Computed values

formula; space group; case; functional; volume per atom [Å³/atom]; measured
HfLi₂MgO₄; I-4m2, No. 119; -; r²SCAN; 9.8; -
HgNaO; I4/mmm, No. 139; -; r2SCAN+rVV10; 17.4; -
La2CdSb4; P-4m2; -; r²SCAN; 30.7; -
Hf₃NbTe₂; P4mm, No. 99; -; r2SCAN+D4; 24.1; -
C₅MoTa₄; I4/m, No. 87; -; r²SCAN; 11.0; -
B₄CTa₂V; P6₃/mmc, No. 194; -; r²SCAN; 9.1; -
Cl₄CuFe; P-42c, No. 112; -; r²SCAN; 24.7; -
NiCoAc2O6; R-3; -; r2SCAN+U; 12.0; -
La₂Mn₂O₁₀Sr₅; I4/mmm, No. 139; -; r2SCAN+U; 15.7; -
Fe₄O₁₂Sm₃Th; Pm, No. 6; -; HSE; 11.7; -
Al₃Bi₂F₁₇Na₂; P-1, No. 2; nonmagnetic calculation; r2SCAN+rVV10; 12.3; -
Cr3O5; C2/c; -; r²SCAN; 9.8; -
Ce₂Hg₉Li₃; P-4m2, No. 115; -; GGA-PBE; 22.8; -
Fe₄YZn₈; I4/mmm, No. 139; -; r²SCAN; 14.6; -
Pb2TiReO6; P-1; -; HSE; 12.4; -
KNbSe₂; P6₃/mmc, No. 194; -; GGA-PBE; 23.2; volume = 22.34 Å³/atom (diffraction)
Cl₃H₃NP; P2₁/m, No. 11; -; r2SCAN+D4; 15.8; -
nickel(IV) oxide; P4₂/mnm, No. 136; nonmagnetic calculation; r2SCAN+rVV10; 8.6; -
Mn4Fe3ZnC2; P4/mmm; -; r²SCAN; 11.9; -
PRhSe; P2₁3, No. 198; -; r²SCAN; 16.5; -
lutetium orthoniobate; P2/c, No. 13; -; r²SCAN; 11.8; -
Ti4H5; R-3m; -; r²SCAN; 8.5; -
B₄Ir₄La; P4₂/nmc, No. 137; -; GGA-PBE; 12.5; B4Ir4La (P42/n): volume = 12.99 Å³/atom (diffraction)
CuF₆NaV; Pc, No. 7; -; r²SCAN; 12.0; -